Simulation summary

SevenNet-0 (machine-learned potential) run on Sn3VS7Te (R3m, rhombohedral) finished: C44 = 13.95 GPa, ν (Hill average) = 0.306, polycrystalline longitudinal sound velocity = 3.407 km/s, aggregate shear-wave velocity VS = 1.801 km/s, Debye temperature derived from elastic moduli = 207.1 K
PET-OMAD-S (machine-learned potential) run on WAlCP (P3m1, trigonal) finished: C44 = 46.53 GPa, ν (Hill average) = 0.369, polycrystalline longitudinal sound velocity = 5.531 km/s, aggregate shear-wave velocity VS = 2.521 km/s, Debye temperature derived from elastic moduli = 341.2 K
GFN1-xTB (tight binding) run on Al3Ga3P5As (P3m1, trigonal) finished: C44 = 29.76 GPa
PET-OMat-S (machine-learned potential) run on ZrWC2 (P-6m2) finished: C44 = 114.1 GPa, ν (Hill average) = 0.282, polycrystalline longitudinal sound velocity = 6.445 km/s, aggregate shear-wave velocity VS = 3.551 km/s, Debye temperature derived from elastic moduli = 522.3 K
LDA run on PtHfSi (F-43m, cubic) finished: C44 = 89.46 GPa
MACE-MPA-0 (machine-learned potential) run on HfMgO3 (R-3, rhombohedral) finished: C44 = 65.53 GPa, ν (Hill average) = 0.281, polycrystalline longitudinal sound velocity = 5.850 km/s, aggregate shear-wave velocity VS = 3.230 km/s, Debye temperature derived from elastic moduli = 470.6 K
r2SCAN run on beta-AlCo finished: C44 = 164.0 GPa, ν (Hill average) = 0.230, polycrystalline longitudinal sound velocity = 7.749 km/s, aggregate shear-wave velocity VS = 4.587 km/s, Debye temperature derived from elastic moduli = 673.7 K; vs experimental value: Debye temperature 630 K (calorimetric, adiabatic low-temperature calorimetry)
SevenNet-l3i5 (machine-learned potential) run on Nb2BiKO6 (P4/mmm, tetragonal) finished: C44 = 12.01 GPa
PET-OMat-S (machine-learned potential) run on ordered Hf0.4Zr0.6N (I4/mmm, tetragonal) finished: C44 = 100.9 GPa, ν (Hill average) = 0.272, polycrystalline longitudinal sound velocity = 6.550 km/s, aggregate shear-wave velocity VS = 3.665 km/s, Debye temperature derived from elastic moduli = 531.4 K
PET-OMAD-S (machine-learned potential) run on Sr2Zn4TlIn (R-3m) finished: C44 = 15.18 GPa, ν (Hill average) = 0.328, polycrystalline longitudinal sound velocity = 2.957 km/s, aggregate shear-wave velocity VS = 1.496 km/s, Debye temperature derived from elastic moduli = 177.9 K
PET-OMAD-S (machine-learned potential) run on NbNaS2 (P6_3/mmc, hexagonal) finished: C44 = 42.76 GPa
PET-MAD-S 1.6+D3(BJ) (machine-learned potential) run on Zr2HfS3Se3 (P3m1, trigonal) finished: C44 = 9.43 GPa, ν (Hill average) = 0.234
MACE-MPA-0 (machine-learned potential) run on TiAlCu2 (P4mm) finished: C44 = 96.70 GPa, ν (Hill average) = 0.322, polycrystalline longitudinal sound velocity = 5.704 km/s, aggregate shear-wave velocity VS = 2.925 km/s, Debye temperature derived from elastic moduli = 405.2 K
PET-MAD-S 1.6 (machine-learned potential) run on MgNaSb (P4/nmm, tetragonal), in the NaMgBi lattice finished: C44 = 11.99 GPa, ν (Hill average) = 0.238, polycrystalline longitudinal sound velocity = 3.646 km/s, aggregate shear-wave velocity VS = 2.138 km/s, Debye temperature derived from elastic moduli = 230.0 K
PET-OMat-S (machine-learned potential) run on ordered Zn3P1.5As0.5 (R-3m, rhombohedral) finished: C44 = 22.34 GPa
PET-OMat-S (machine-learned potential) run on AlGa2SbAs2 (P3m1, trigonal) finished: C44 = 29.59 GPa
PET-OMAD-S (machine-learned potential) run on In4B2P3Sb3 (P3m1) finished: C44 = 22.62 GPa, ν (Hill average) = 0.312, empirically estimated Vickers hardness = 4.231 GPa, polycrystalline longitudinal sound velocity = 4.354 km/s, aggregate shear-wave velocity VS = 2.277 km/s, Debye temperature derived from elastic moduli = 262.7 K
SevenNet-l3i5+D3(BJ) (machine-learned potential) run on In4TeSe2S (P3m1) finished: C44 = 7.29 GPa
PW91 run on ZnGeN2 (R3m, rhombohedral) finished: C44 = 58.50 GPa
SevenNet-0 (machine-learned potential) run on Hf3Co3GeSi2 (P-62m) finished: C44 = 71.72 GPa, ν (Hill average) = 0.355, polycrystalline longitudinal sound velocity = 4.758 km/s, aggregate shear-wave velocity VS = 2.256 km/s, Debye temperature derived from elastic moduli = 308.1 K
MACE-MPA-0 (machine-learned potential) run on NbHfN2 (P3m1, trigonal) (remark: doubtful: it relaxed to a cell whose proportions differ from the given one's by over 8%) finished: C44 = 42.85 GPa, ν (Hill average) = 0.411, polycrystalline longitudinal sound velocity = 5.301 km/s, aggregate shear-wave velocity VS = 2.064 km/s, Debye temperature derived from elastic moduli = 291.0 K
SevenNet-l3i5 (machine-learned potential) run on ordered HgS0.5Se0.5 (P6_3mc, hexagonal) finished: C44 = 11.26 GPa, ν (Hill average) = 0.372, polycrystalline longitudinal sound velocity = 2.917 km/s, aggregate shear-wave velocity VS = 1.316 km/s, Debye temperature derived from elastic moduli = 143.8 K
PET-OMat-S (machine-learned potential) run on PdNiCoPtSi8 (R3m, rhombohedral) finished: C44 = 30.69 GPa
PET-OMat-S (machine-learned potential) run on Fe2Ca2OS2F2 (I4/mmm, tetragonal) finished: C44 = 26.48 GPa
PET-OMat-S (machine-learned potential) run on InPd2Sb (P4/mmm, tetragonal) finished: C44 = 23.03 GPa, ν (Hill average) = 0.438, polycrystalline longitudinal sound velocity = 3.520 km/s, aggregate shear-wave velocity VS = 1.169 km/s, Debye temperature derived from elastic moduli = 148.6 K
PBEsol run on CaF2-type Al2Pt finished: C44 = 46.55 GPa
MACE-MPA-0 (machine-learned potential) run on ordered Co2Ge0.5Sn0.5 (P-6m2, hexagonal) finished: C44 = 21.51 GPa, ν (Hill average) = 0.398, polycrystalline longitudinal sound velocity = 5.037 km/s, aggregate shear-wave velocity VS = 2.078 km/s, Debye temperature derived from elastic moduli = 300.0 K
EAM (force field) run on Cu3AgPt (R3m, rhombohedral) finished: C44 = 29.85 GPa, ν (Hill average) = 0.369, polycrystalline longitudinal sound velocity = 3.775 km/s, aggregate shear-wave velocity VS = 1.720 km/s, Debye temperature derived from elastic moduli = 242.3 K
SevenNet-l3i5 (machine-learned potential) run on LuGa2AlO6 (R3) finished: C44 = 70.54 GPa, ν (Hill average) = 0.315, polycrystalline longitudinal sound velocity = 6.354 km/s, aggregate shear-wave velocity VS = 3.303 km/s, Debye temperature derived from elastic moduli = 500.8 K
MACE-MPA-0 (machine-learned potential) run on Mg4CdO5 (I4/m) finished: C44 = 105.1 GPa
PBEsol run on Co2P (Fm-3m, cubic) finished: C44 = 100.0 GPa, ν (Hill average) = 0.291, polycrystalline longitudinal sound velocity = 7.453 km/s, aggregate shear-wave velocity VS = 4.044 km/s, Debye temperature derived from elastic moduli = 602.7 K
revTPSS run on Ti (Fm-3m) finished: C44 = 66.79 GPa